{"formula": "EuZn2P2", "sg": "P-3m1", "experimental value": "saturation moment per atom 1.4 μB (trigonal anti-La2O3 (CaAl2Si2) type, single crystal, in a saturating field, magnetisation versus field)", "xc": "BEEF-vdW", "net spin moment [Bohr magnetons per atom]": 1.40}
{"formula": "monoclinic CrP4", "sg": "#15", "xc": "LDA", "net spin moment [Bohr magnetons per atom]": 0.00}